hybrid DFT (HSE06) run on Na2YBiTe4 (P2/m), Pb substituting for Bi, 1 in 4 finished: calculated largest energy gap near the Fermi level = 1.830 eV, calculated E_LUMO − E_HOMO = 0.000 eV
hybrid DFT (HSE06) run on Zn2Ti3O8 (C2/m) finished: calculated largest energy gap near the Fermi level = 4.031 eV, calculated E_LUMO − E_HOMO = 4.031 eV
r²SCAN+D3(BJ) run on trigonal Bi3ScSb2Te9 (#156) finished: calculated largest energy gap near the Fermi level = 0.563 eV, calculated E_LUMO − E_HOMO = 0.563 eV
B1WC run on rhombohedral Zn6CdS7 (#160) finished: calculated largest energy gap near the Fermi level = 2.649 eV, calculated E_LUMO − E_HOMO = 2.649 eV
OFR2 run on hexagonal MoSeTe (#186), Sb dopant on a Te site, 12.5% Sb doping (remark: doubtful) finished: calculated largest energy gap near the Fermi level = 0.554 eV
r²SCAN+D3(BJ)-ATM run on CaZrGeO5 (P-1), Ti substituting for Zr (site 2 of 2), 1 in 4 finished: calculated largest energy gap near the Fermi level = 3.787 eV, calculated E_LUMO − E_HOMO = 3.787 eV
DFT (PBEsol) run on Al6AsP5 (Cm) finished: calculated largest energy gap near the Fermi level = 1.396 eV, calculated E_LUMO − E_HOMO = 1.396 eV
DFT (r2SCAN) run on K2Cu4Nb2TeSe7 (Cm), far pair finished: calculated largest energy gap near the Fermi level = 1.568 eV, calculated E_LUMO − E_HOMO = 1.568 eV
hybrid DFT (HSE06) run on rock salt ZnO (#225), Rh dopant on a Zn site, substituted fraction x = 1/16 (remark: doubtful) finished: calculated largest energy gap near the Fermi level = 2.070 eV; vs experiment: undoped ZnO (phase not stated): band gap 3.35 eV (bulk, listed as optical band gap)
BEEF-vdW run on CsTlBr4 (P212121), Se substituting for Br (site 1 of 4), 3.12% Se finished: calculated largest energy gap near the Fermi level = 0.729 eV, calculated E_LUMO − E_HOMO = 0.729 eV
r²SCANh run on orthorhombic BaSi2 (#62) finished: calculated largest energy gap near the Fermi level = 1.463 eV, calculated E_LUMO − E_HOMO = 1.463 eV; vs experiment: band gap 1.3 eV (orthorhombic, BaSi2 type, 300 K, indirect; one of two listed values)
hybrid DFT (HSE06) run on orthorhombic HgCd2BeTe4 (#25), neutral Te vacancy (next to 1 Be), 32-atom supercell finished: calculated largest energy gap near the Fermi level = 1.615 eV, calculated E_LUMO − E_HOMO = 1.615 eV
hybrid DFT (HSE06) run on Cd5ZnO6 (C2/m), Bi substituting for Cd (site 2 of 3), 20% Bi finished: calculated largest energy gap near the Fermi level = 2.104 eV, calculated E_LUMO − E_HOMO = 0.000 eV; vs experiment: Cd5ZnO6 (alloy, Fm-3m): band gap 1.09 eV (film, ARPES)
hybrid DFT (HSE06) run on monoclinic AlGa5N3P3 (#8) finished: calculated largest energy gap near the Fermi level = 0.931 eV, calculated E_LUMO − E_HOMO = 0.931 eV
PBEsol+D3(BJ) run on As2S5 (Fdd2), Te substituting for S (next to 2 As), 3.33% Te (remark: doubtful: it relaxed to a cell whose proportions differ from the given one's by over 8%) finished: calculated largest energy gap near the Fermi level = 1.360 eV, calculated E_LUMO − E_HOMO = 1.360 eV; vs experiment: undoped As2S5 (amorphous): optical gap 2.2 eV (optical absorption edge)
hybrid DFT (HSE06) run on NaBiHf2O6 (Imm2), neutral Na interstitial, 30-atom cell (remark: doubtful: a hybrid seldom loses a moment, so this one has probably kept a false state from its start) finished: calculated largest energy gap near the Fermi level = 3.101 eV, calculated E_LUMO − E_HOMO = 0.000 eV, total spin moment per cell = 0.000 μB, maximum local spin moment = 0.000 μB
r²SCAN+rVV10 run on Cd2Zn2SSe3 (Amm2), Al substituting for Cd, 1 in 8 finished: calculated largest energy gap near the Fermi level = 1.369 eV, calculated E_LUMO − E_HOMO = 0.000 eV
DSH run on M-NbYO4, Ga dopant on a Nb site, substituted fraction x = 1/4 (remark: doubtful) finished: calculated largest energy gap near the Fermi level = 3.838 eV; vs experiment: undoped NbYO4 (C2/c): band gap 4.1 eV (powder, absorption edge and luminescence excitation)
DFT (r2SCAN) run on ramsdellite TiO2 (#62), Sb dopant on a Ti site, 6.25% Sb doping finished: calculated largest energy gap near the Fermi level = 2.876 eV, calculated E_LUMO − E_HOMO = 0.044 eV; vs experiment: TiO2 (TiO2(B)): band gap 3.0 eV (n-type)
HSE12s run on TaNO (I41md) finished: calculated largest energy gap near the Fermi level = 2.782 eV, calculated E_LUMO − E_HOMO = 2.782 eV; vs experiment: TaNO (P21/c): band gap 2.5 eV
r²SCANh run on monoclinic ordered InTe0.5Se0.375S0.125 (#6) finished: calculated largest energy gap near the Fermi level = 1.095 eV, calculated E_LUMO − E_HOMO = 1.095 eV
M08-SO run on rock salt YN finished: calculated largest energy gap near the Fermi level = 3.383 eV, calculated E_LUMO − E_HOMO = 3.383 eV; vs experiment: band gap 1.5 eV
HSEsol run on rhombohedral ordered Mg0.2Cd0.8S0.4Te0.6 (#160) finished: calculated largest energy gap near the Fermi level = 0.841 eV, calculated E_LUMO − E_HOMO = 0.841 eV
hybrid DFT (HSE06) run on monoclinic V2CaO6 (#12), Ta dopant on a vanadium site, substituted fraction x = 1/6 (remark: doubtful: the cell isn't fully relaxed) finished: calculated largest energy gap near the Fermi level = 4.535 eV, calculated E_LUMO − E_HOMO = 4.535 eV